B2 Cr1 Ta2 (P4/mbm) was studied in r2SCAN+rVV10, where its bulk modulus B$_{0}$ equals 300 GPa. Within r2SCAN, Bi1 Ni2 Sr5 (I4/mcm) is found to have a bulk modulus B$_{0}$ of 28 GPa. Within r2SCAN, Ti5 V1 (Amm2) is found to have a bulk modulus B$_{0}$ of 107 GPa. Within r2SCAN, La3Ni6Al2 (Im-3m) is found to have a bulk modulus B$_{0}$ of 83 GPa. Within r2SCAN, O20 Sn1 Ti9 (C2/m) is found to have a bulk modulus B$_{0}$ of 202 GPa. Within r2SCAN+rVV10, Ba1 In1 (Cmcm) is found to have a bulk modulus B$_{0}$ of 26 GPa. Cu3AsSe2S2 (C2) was studied in r2SCAN, where its bulk modulus B$_{0}$ equals 74 GPa. Measurements on TiO2 (I41/amd) find a bulk modulus of 178 GPa (powder, high-pressure X-ray diffraction). anatase (titanium(IV) oxide) was studied in r2SCAN, where its bulk modulus B$_{0}$ equals 199 GPa.